compound, space group, functional, volume [Å³/atom], measured
Co-Cu-Al compound Co₃CuAl₄, No. 229, DFT (r2SCAN), 11.8, -
Nb-Re compound Nb₃Re, No. 225, DFT (r2SCAN), 16.9, -
LaRhPb, P-62m, DFT (r2SCAN), 24.0, -
ThNF, No. 166, r2SCAN+rVV10, 16.2, -
half-Heusler LiAlSi, -, r2SCAN+rVV10, 17.2, volume 17.38 Å³/atom (diffraction)
thallium niobium sulfide TlNb₆S₈, No. 147, DFT (r2SCAN), 18.4, -
potassium ytterbium silicide KYb₃Si₅, No. 63, r2SCAN+rVV10, 22.1, -
PbCd(BO₃)₂, No. 148, r2SCAN+rVV10, 11.2, -
Ac-Au-Pb compound AcAuPb, No. 216, DFT (r2SCAN), 31.6, -
GdZnPO, No. 166, r2SCAN+rVV10, 16.6, -
La2NSe, R-3m, DFT (r2SCAN), 23.1, -
kesterite Ag₂ZnSnS₄, -, r2SCAN+rVV10, 22.6, -
Sr2SnP2, Pnma, r2SCAN+rVV10, 29.9, -
Hf₂N₂Po, No. 164, DFT (PBEsol), 16.7, -
Cu₄BrCl₃, No. 215, r2SCAN+rVV10, 19.6, -
Pd-Cu-Ag-Au compound Pd₂CuAg₄Au₂, No. 12, r2SCAN+rVV10, 15.9, -